Simulation summary

Within DFT-HSE06, ZnHfSiO5 [C2/c] is found to have a calculated smallest direct gap of 5.687 eV.
Within r²SCAN+rVV10, InAlB2N4 [Pm] is found to have a calculated smallest direct gap of 2.595 eV.
In3Al2As5 [R3m] (+4.5% axial strain along [0001] at fixed cross-section) was studied in DFT-HSE06, where its calculated smallest direct gap equals 0.556 eV, its energy relative to the unstrained cell equals 19.87 meV/atom and its uniaxial stress, positive in tension equals 5.228 GPa.
HgZnSeS [Cc] (uniaxial [010] strain of -1.2%) was studied in DSH, where its calculated smallest direct gap equals 1.561 eV.
Sc2CdO4 [R3m] was studied in DFT-r2SCAN, where its calculated smallest direct gap equals 2.680 eV.
Within DFT-HSE06, thortveitite (scandium disilicate) is found to have a calculated smallest direct gap of 6.565 eV.
In2SnTe [I-42d] was studied in DFT-r2SCAN (remark: doubtful: the gap is so narrow that the bands may be crossed or inverted), where its calculated smallest direct gap equals 0.028 eV.
AuZrPO5 [C2/c] was studied in RS-DDH, where its calculated smallest direct gap equals 4.837 eV.
Within HISS, CaTi2O4-type magnesium aluminum oxide (uniaxial [100] strain of +0.75%) is found to have a calculated smallest direct gap of 8.457 eV.
Experiment gives unstrained CdS (cubic, F-43m) a band gap of 2.41 eV. Within vdW-DF-cx, zinc-blende cadmium(II) sulfide (uniaxial [001] strain of -2%) is found to have a calculated smallest direct gap of 0.969 eV.
Within DD-r²SCANH, FrRb2Ag3P2 [R-3m] is found to have a calculated smallest direct gap of 2.392 eV.
BeCd3Se4 [R3m] was studied in DFT-HSE06, where its calculated smallest direct gap equals 1.779 eV.
Within DD-RSH-CAM, TlTaF6 [R-3m] is found to have a calculated smallest direct gap of 9.274 eV.
Within vdW-DF-cx, Sc3GaN4 [Pmmm] (+2.4% biaxial strain in the (010) plane) is found to have a calculated smallest direct gap of 0.456 eV.
K2MgH3F [Immm] (at 4.5 GPa) was studied in DFT-HSE06, where its calculated smallest direct gap equals 5.322 eV.
As measured, La2O3 (C-form, Ia-3) has an optical gap of 5.6 eV (film, onset of strong absorption, UV absorption edge). hexagonal lanthanum(III) oxide [P-3m1] (uniaxial [1-100] strain of +2%) was studied in DFT-HSE06, where its calculated smallest direct gap equals 5.401 eV.
Experimentally, AgInO2 (R-3m) has a smallest direct gap of 3.0 eV (3-layer polytype, powder, diffuse reflectance). Within DFT-HSE06, 3R-silver indium oxide is found to have a calculated smallest direct gap of 2.614 eV.
Within GW (G₀W₀@PBEsol), KLiO [Cmce] (shear strain of +2.25% between the [100] and [010] directions) is found to have a calculated smallest direct gap of 4.606 eV.
Li2ClI [I-42d] was studied in AM05, where its calculated smallest direct gap equals 4.521 eV.
Within DFT-HSE06, BaMgAsBr [P4/nmm] ((110)-plane biaxial strain: +1%) is found to have a calculated smallest direct gap of 2.006 eV, an energy relative to the unstrained cell of 1.250 meV/atom and a mean in-plane stress, positive in tension of 0.668 GPa.
PtO2F2 [P-1] was studied in r²SCAN+rVV10, where its calculated smallest direct gap equals 1.527 eV.
Experiment gives BaZr0.5Sn0.5O3 (alloy, Pm-3m) a band gap of 4.2 eV (UV-vis diffuse reflectance at room temperature). Within AM05, Ba2ZrSnO6 [P4/mmm] is found to have a calculated smallest direct gap of 2.610 eV.
carbon dioxide [P42/mnm] (at 6 GPa) was studied in HSE06+D3 (remark: doubtful: two programs disagree under rVV10), where its calculated smallest direct gap equals 9.263 eV.
Within DFT-HSE06, Ga3B2As5 [R3m] is found to have a calculated smallest direct gap of 0.836 eV.